Calculated properties

Calculations on rhombohedral CaZrF6 (R-3) with r2SCAN+rVV10 yield a mean atomic volume of 15.9 Å3/atom. Experimentally, LiNiO2 (layered, R-3m) has a density of 4.8 g/cm³ (theoretical (crystallographic) density). With r2SCAN, we obtain for LiNiO2 (C2/c) a theoretical density of 4.89 g cm⁻³, a formation energy ΔEcp relative to the most competing phases of 15 meV/atom, a cohesive energy of 4.52 eV per atom and an electronic density of states at the Fermi level N(EF) of 0.04 per eV per atom. With r2SCAN, we obtain for NaTaWH6 (F-43m) a theoretical density of 9.02 g cm⁻³, a formation energy ΔEcp relative to the most competing phases of 173 meV/atom and a cohesive energy of 3.44 eV per atom. Calculations on CaMg2N2 (P-3m1) with derived from the RPA on formation and cohesion (on PBEsol's orbitals) yield an E_form(RPA) normalised by the number of N atoms of -2.30 eV. Calculations on monoclinic Lu2YN2I3 (C2/m) with r2SCAN+rVV10 yield a total magnetic moment per atom of 0.00 μB/atom. Calculations on trigonal Sr(IO3)2 (P-3c1) with HSE06 yield a calculated direct gap Eg^dir of 5.67 eV. With PBE, we obtain for cubic BaTm2O4 (Fd-3m) a theoretical density of 7.44 g cm⁻³ and a formation energy ΔEcp relative to the most competing phases of 10 meV/atom. Calculations on hexagonal Ti6AlSn (P-6m2) with PBE yield a total magnetic moment per atom of 0.00 μB/atom. Calculations on hexagonal Au2SnBi (P-6m2) with r2SCAN yield a mean atomic volume of 24.5 Å3/atom. With optB86b-vdW, we obtain for hexagonal NaSnN (P63mc) a theoretical density of 4.86 g cm⁻³ and a formation energy ΔEcp relative to the most competing phases of 16 meV/atom. Calculations on monoclinic CoTaTe2 (P21/c) with PBE yield a formation energy from the elements of -0.32 eV per atom. With r2SCAN+U, we obtain for K4Ba3V4O15 (R-3m) a theoretical density of 3.26 g cm⁻³ and a formation energy ΔEcp relative to the most competing phases of 96 meV/atom. With r2SCAN, we obtain for monoclinic CdGeO3 (P21/c) a formation energy from the elements of -1.55 eV per atom. With r2SCAN+U, we obtain for monoclinic Lu7Cr5O18 (P21/c) a theoretical density of 8.88 g cm⁻³ and a formation energy ΔEcp relative to the most competing phases of 27 meV/atom. Calculations on hexagonal LiSrP (P63/mmc) with PBE yield a formation energy ΔEcp relative to the most competing phases of -60 meV/atom. With r2SCAN, we obtain for KAgO2 (Cmcm) a theoretical density of 3.97 g cm⁻³, a formation energy ΔEcp relative to the most competing phases of 8 meV/atom and a cohesive energy of 3.13 eV per atom. With PET-OMat, harmonic (on a structure that the potential relaxed and DFT didn't), we obtain for orthorhombic RbNi3O6 (Cmcm) (element: Ni) a lowest zone-center optical phonon frequency (MLIP, imaginary shown as negative) of 26 cm-1, a maximum phonon frequency at Γ from a machine-learned interatomic potential (no NAC) of 634 cm-1, a minimum phonon frequency over cell-doubling q-points with a machine-learned interatomic potential (negative values denote imaginary frequencies) of 17 cm-1, a frequency of the most unstable phonon mode with a machine-learned interatomic potential (negative, or 0 if all modes are stable) of 0 cm-1, a highest phonon frequency from a machine-learned interatomic potential of 634 cm-1 and an average vibrational frequency calculated with a machine-learned force field of 381 cm-1. Calculations on orthorhombic PdPtS2 (Pmmm) with HSE06 yield a calculated direct gap Eg^dir of 1.19 eV. Calculations on GdPd2Ge2 (I4/mmm) with r2SCAN yield a formation energy from the elements of -0.82 eV per atom. Calculations on cubic Ba2NiPoO6 (Fm-3m) with r2SCAN+U yield a max. atomic moment of 1.65 Bohr magnetons, a magnetisation μ0M of 0.00 T and an energy advantage of parallel spin alignment over the best alternative arrangement of -78.4 meV per magnetic atom. With r2SCAN+D4, we obtain for monoclinic NbTeBr3 (P2/c) a ΔE for Br(s) release of 0.86 eV per atom and a mass fraction released as Br in the first step of 11.6 %. With r2SCAN, we obtain for hexagonal Ru2B3 (P63/mmc) a total magnetic moment per atom of 0.00 μB/atom. Calculations on monoclinic Li2Mn5F12 (C2/m) with PBE yield a max. atomic moment of 4.21 Bohr magnetons, a magnetisation μ0M of 0.70 T and an energy advantage of parallel spin alignment over the best alternative arrangement of -28.2 meV per magnetic atom. Calculations on orthorhombic NbVO4 (P212121) with r2SCAN+rVV10 yield a max. atomic moment of 1.44 Bohr magnetons, a magnetisation μ0M of 0.34 T and an energy advantage of parallel spin alignment over the best alternative arrangement of 20 meV per magnetic atom. With r2SCAN, we obtain for cubic K2RuSbO6 (P23) a formation energy from the elements of -1.58 eV per atom. With r2SCAN, we obtain for CaAu4Cd2 (I4/mmm) a theoretical density of 12.30 g cm⁻³, a formation energy ΔEcp relative to the most competing phases of -34 meV/atom, a cohesive energy of 3.05 eV per atom and an electronic density of states at the Fermi level N(EF) of 0.27 per eV per atom. With r2SCAN, we obtain for cubic Ni3CdB (Pm-3m) a K0 of 178 GPa. With DD-r2SCANH with spin-orbit coupling, we obtain for monoclinic As2O3 (Cc) a DD-r2SCANH minimum direct gap minus fundamental gap of 0.25 eV. Calculations on CoRuBr6 (C2) with r2SCAN+U+rVV10 (remark: the magnetic order is undecided) yield a max. atomic moment of 2.63 Bohr magnetons and a magnetisation μ0M of 0.00 T. In the lab, AsI3 (R-3) shows a volume of 40.19 Å³/atom (diffraction). Calculations on rhombohedral AsI3 (R-3) with HSE06+D3 yield a mean atomic volume of 35.7 Å3/atom. Calculations on orthorhombic Cs2Mn3S4 (C222) with r2SCAN yield a total magnetic moment per atom of 0.56 μB/atom. Calculations on orthorhombic Cs2Pt3Se4 (Fmmm) with DD-r2SCANH with spin-orbit coupling yield a calculated band gap of 2.50 eV.